Within HSE06, tetragonal Zr$_{3}$GeO$_{8}$ in I$\bar{4}$2m, #121 is found to have a calculated largest spacing between adjacent energy levels near the Fermi level of 5.740 eV and a calculated electronic gap between occupied and empty levels of 5.740 eV.

When Al0.25Ga0.75As (alloy, F-43m) is measured, the band gap is 1.81 eV (film, 300 K, direct, reflectivity). monoclinic ordered Al$_{0.25}$Ga$_{0.75}$As in Cm, #8 was studied in HSE06@PBE, where its calculated direct gap E$_{g}$,dir equals 1.495 eV.

Within LDA, CrIr3Si4 in R3 is found to have a net magnetization of 0.08 Bohr magnetons per atom.

The (100) surface of Mn2SiGe in P21 (13.8 Å film) was studied in PBE, where its mean density of states in a window of roughly ±0.2 eV centred on E$_{F}$ equals 0.653 states/eV per atom, its spin polarization around the Fermi energy equals -22.33 % and its maximum local spin moment equals 2.774 μB.

orthorhombic Ti-Cu-Al compound Ti$_{3}$Cu$_{2}$Al in Pmmn, #59 was studied in PET-OMat-S (machine-learned potential) (remark: without LO-TO splitting), where its highest phonon wavenumber at q = 0 (without LO–TO splitting) equals 299 cm^-1.

Within PBE, Ge4Si in C2/m is found to have a lattice constant a of 13.37 angstrom, a b of 4.039 angstrom and a cell length c of 9.871 angstrom.

A neutral vacancy on the arsenic sublattice (V$_{As}$) (site 2 of 5) in trigonal Al$_{6}$As$_{5}$Sb in P3m1, #156 (36-atom cell, chemical potentials of the pure elements) was studied in revPBE+D3(BJ) (remark: doubtful: it includes the strain energy of another functional's geometry), where its defect formation enthalpy ΔH$_{f}$ equals 4.15 eV.

trigonal HgCd$_{2}$SeTe$_{2}$ in P3m1, #156 was studied in PBEsol, where its lowest zone-center optical phonon frequency (negative if imaginary) equals 22.36 cm^-1.

A sheet of SnZnSe2 in R3m (1 layer) was studied in rev-vdW-DF2 (remark: doubtful), where its E$_{vac}$ − E$_{CBM}$ equals 5.04 eV.

An atomically thin sheet of rhombohedral WTe$_{2}$ (tungsten(IV) telluride) in R3m, #160 (layer count 3) was studied in rVV10 (remark: doubtful), where its E$_{vac}$ − E$_{CBM}$ equals 3.95 eV.

An antimony atom occupying a molybdenum lattice site (Sb$_{Mo}$) in trigonal MoWS$_{3}$Se in P3m1, #156 (1 of 4 replaced) was studied in PBE, where its maximum local spin moment equals 0.282 μB.

Experimentally, KMnP (P4/nmm) has a = 4.275, c = 7.668 Å (diffraction). tetragonal KMnP (potassium manganese phosphide) in P4/nmm, #129 was studied in PBE (remark: not the ground state), where its lattice constant a equals 3.795 angstrom, its cell length c equals 10.63 angstrom, its mass density equals 2.712 g cm⁻³, its mean nearest-neighbor separation equals 2.616 angstrom and its minimum distance between any two atoms equals 2.289 angstrom.

As measured, SnS2 (P-3m1) has an ionisation energy of 6.44 eV (single crystal, 300 K, slight surface contamination, possible band bending, XPS). Within PBEsol, a (110) slab of tetragonal SnS$_{2}$ (stannic sulfide) in I$\bar{4}$2d, #122 (thickness t = 12.2 Å) is found to have an ionization energy of 6.48 eV.

Within r2SCAN+D3(BJ), Ga2SeS in P63mc is found to have a lattice constant a of 3.665 angstrom, a cell length c of 15.80 angstrom, a mass density of 4.526 g cm⁻³, a mean nearest-neighbor separation of 2.392 angstrom and a mean interlayer spacing ⟨d⟩ of 7.898 angstrom.

Within optB88-vdW, an atomically thin sheet of trigonal HfTe$_{2}$ (hafnium(IV) telluride) in P$\bar{3}$m1, #164 (1-layer) is found to have a formation enthalpy of -0.80 eV atom⁻¹.

C substituting for N (next to 4 Nb and 2 Ta) in TaNbN2 in Pmm2 (25% C) was studied in PBEsol, where its mean density of states in a window of roughly ±0.4 eV centred on E$_{F}$ equals 0.337 states/eV per atom.